First-principles data

V₃HfO₈ (P2/m) / PBE / mean distance from the V site to its 6 nearest neighbours: 1.957 Å
SnGeO4 (I-4m2), +2.4% uniaxial strain along [001] / PBE / volume: 12.7 Å³/atom
WTiO₅ (Amm2), (010)-plane biaxial strain: +2.4% / PET-OMAD-S (machine-learned potential) / energy relative to the unstrained cell: 19.27 meV/atom / mean in-plane stress, positive in tension: 9.655 GPa
A-type lutetia, (0001)-plane biaxial strain: +1.5% / HSE06@PBE / calculated band gap: 5.76 eV [experimental value: unstrained Lu2O3 (cubic, Ia-3): band gap = 5.8 eV]
C2S (P2₁/c), -4.5% uniaxial deformation along [100] / PBEsol / volume: 13.2 Å³/atom [experimental value: unstrained Ca2SiO4 (P21/c): volume = 12.32 Å³/atom (diffraction)]
Mg₂GeSiN₄ (Pc), -2% uniaxial deformation along [100] / LDA / lattice constant a: 4.947 Å / lattice constant b: 6.545 Å / lattice constant c: 5.359 Å / density: 3.931 g/cm³ / mean distance to the nearest neighbour: 1.842 Å / shortest distance from Si to its first shell of neighbours: 1.733 Å
rutile SnO2 (P42/mnm), +1% biaxial strain in the (001) plane / PBE+D3(BJ) / energy relative to the unstrained cell: 2.006 meV/atom / mean in-plane stress, positive in tension: 2.514 GPa
YScV2Si4S4 (I4mm), +2.4% biaxial strain in the (001) plane / PET-MAD-S 1.6 (machine-learned potential) / energy relative to the unstrained cell: 13.99 meV/atom / mean in-plane stress, positive in tension: 5.583 GPa
TiMoN2 (P-3m1) / PBEsol / formation energy: -1.17 eV/atom
PZT 50/50 (Pmm2), (001)-plane biaxial strain: +0.8% / PBEsol / longest distance from Pb to its first shell of neighbours: 2.935 Å / strain normal to the (001) plane: -1.126 %
Mg4SeTe3 (P3m1) / PBE / calculated smallest direct gap: 1.962 eV
Al₂NP (P3m1) / PBE+D3(BJ) / formation energy: -0.71 eV/atom
MgHgZn2Te4 (P-4m2), -1.5% uniaxial strain along [100] / PBE / lowest optical phonon at the zone centre (negative if imaginary): 26.09 cm⁻¹
Hg₃Mg₃BeS₇ (R3m) / PBE / formation energy: -0.80 eV/atom
Cd₃S₂Te (C2/m) / PBEsol / shortest distance from S to its first shell of neighbours: 2.630 Å / longest distance from S to its first shell of neighbours: 2.919 Å
WMoGeSi3 (Pm), -1% biaxial strain in the (001) plane / PBEsol / lattice constant a: 6.389 Å / lattice constant b: 3.192 Å / lattice constant c: 7.946 Å / density: 8.949 g/cm³ / mean distance to the nearest neighbour: 2.588 Å / shortest distance from W to its first shell of neighbours: 2.577 Å
Mo₂W₂BP (P2₁), +1.5% [100] uniaxial strain, lateral dimensions fixed / r2SCAN / density of states within about 0.4 eV of the Fermi level: 0.503 states/eV per atom / energy relative to the unstrained cell: 4.601 meV/atom / uniaxial stress, positive in tension: 6.936 GPa
Y2Si3N4O3 (P-421m) / PBE / volume: 12.0 Å³/atom
In₂SnSe₂Te₂ (R3m) / LDA / volume: 27.0 Å³/atom
VMnSr₂O₆ (P4/mmm), P = 4 GPa / PBEsol / magnetic moment: 0.27 μB/atom
Ti2Ta2VN5 (I4mm) / LAK / density of states within about 0.2 eV of the Fermi level: 0.466 states/eV per atom
CuLi₂NaO₂ (I4mm) / MACE-MPA-0 (machine-learned potential) / elastic constant C44: 18.30 GPa / Poisson's ratio (Hill average): 0.294 / longitudinal speed of sound in a polycrystal: 5.686 km/s / transverse speed of sound in a polycrystal: 3.070 km/s / elastic Debye temperature: 444.2 K
Ga₂SbBr (R3̄m) / PBE / volume: 27.6 Å³/atom
Mn₂SrAs₂ (P3̄m1), non-spin-polarized / PBEsol (remark: doubtful) / energy relative to the ferromagnetic start: 270.3 meV per Mn atom